DFT results

ordered GaP$_{0.4}$As$_{0.6}$ (I-4m2) by PBE → average electron effective mass 0.04 m_e
Mg$_{2}$TlInH$_{6}$ (P4/mmm) by PBE (remark: doubtful: the gap is so narrow that the bands may be inverted) → average electron effective mass 0.25 m_e
PbMg$_{2}$SSe$_{2}$ (P-3m1) by r2SCAN → average electron effective mass 0.36 m_e
Zn4HfGeSi2N8 (P1) by GLLB-SC → average electron effective mass 0.31 m_e
Sn4S3Se5 (Cm), +1% biaxial strain in the (100) plane by PBE+D3(BJ) (remark: doubtful) → average electron effective mass 0.29 m_e
ordered K$_{0.5}$Li$_{0.5}$NbO$_{3}$ (R32), at 8 gigapascals by LDA → average electron effective mass 0.48 m_e
InGa2PAs2 (Imm2), -3% biaxial strain in the (001) plane, other dimensions held by LDA → average electron effective mass 0.06 m_e
pre-perovskite lead(II) titanate by PBEsol → average electron effective mass 1.03 m_e
ordered Na$_{0.5}$Li$_{0.5}$BiO$_{3}$ (R3) by vdW-DF → average electron effective mass 0.54 m_e
sodium metagermanate (Cmc2$_{1}$), (001) biaxial strain, ε$_{∥}$ = +3%, ε$_{⊥}$ = 0 by PBEsol → average electron effective mass 0.42 m_e
LuInSi$_{2}$O$_{7}$ (C2) by PBEsol → average electron effective mass 0.44 m_e
Y$_{2}$HfTiO$_{7}$ (Cm) by PBEsol (remark: doubtful) → average electron effective mass 3.72 m_e
cubic caesium lead fluoride, [001] axis strained uniaxially by -1.5% by PBEsol → average electron effective mass 0.40 m_e
ScTaO4 (P21/c), on the lattice of YTaO4 by AM05 → average electron effective mass 0.68 m_e
ordered As$_{2}$Se$_{1.5}$S$_{1.5}$, two-dimensional structure, uniaxial ε = +2% along the shortest lattice translation by PBEsol (remark: doubtful: it relaxed to a cell whose proportions differ from the given one's by over 8%) → average electron effective mass 0.92 m_e
ZrPtS4 (P2/m), -4.5% biaxial strain in the (100) plane by PBE+D3(BJ) (remark: doubtful: the gap is so narrow that the bands may be inverted) → average electron effective mass 0.63 m_e
cadmium thioindate (Fd-3m) by optB88-vdW → average electron effective mass 0.09 m_e; vs measured: electron mass = 0.19 m_e (single crystal, density-of-states mass from Seebeck and Hall measurements)
ordered Ge$_{0.2}$Si$_{0.8}$C (I-4m2), at the lattice parameters of SnSi$_{4}$C$_{5}$ by PBEsol → average electron effective mass 0.30 m_e
ordered Ta$_{0.5}$Nb$_{0.5}$N (Imm2) by PBEsol → average electron effective mass 0.46 m_e
ScBa$_{2}$TaO$_{6}$ (Pmmm), at the lattice parameters of ScPb$_{2}$TaO$_{6}$ by PBEsol → average electron effective mass 0.53 m_e
ZrSi5C6 (P3m1) by WC → average electron effective mass 0.72 m_e
BeS2 (Cccm) by SCAN → average electron effective mass 0.31 m_e
aluminium nitride (P6$_{3}$/mmc), [11-20] axis strained uniaxially by +1.5% by PBEsol+D3 (remark: doubtful) → average electron effective mass 0.43 m_e
KScSn$_{2}$O$_{6}$ (Amm2), at 10 gigapascals by r2SCAN → average electron effective mass 0.28 m_e
ZnInAlO4 (Imma) by r2SCAN → average electron effective mass 0.28 m_e
NaBiSn$_{2}$O$_{6}$ (P4mm) by PBEsol → average electron effective mass 0.25 m_e
Mg$_{2}$ZrGeO$_{6}$ (R3) by vdW-DF-cx → average electron effective mass 0.54 m_e
TiSiC$_{2}$ (P6$_{3}$mc), [1-100] axis strained uniaxially by -1.5% by GLLB-SC → average electron effective mass 0.50 m_e
lithium manganese dioxide (P2/c), at 6 gigapascals by PBE → average electron effective mass 1.66 m_e
3R-molybdenum(IV) selenide (R3m), (0001)-plane biaxial strain: -0.75% by rev-vdW-DF2 → average electron effective mass 0.59 m_e; vs measured: MoSe2 (P63/mmc): electron mass = 0.8 m_e (monolayer)
PbSnO2, sheet, +0.5% uniaxial strain in its plane, at right angles to a shortest lattice vector by MS2 → average electron effective mass 0.49 m_e
Ga2AlSbAs2 (Cm), +2% biaxial strain in the (001) plane by PBEsol → average electron effective mass 0.03 m_e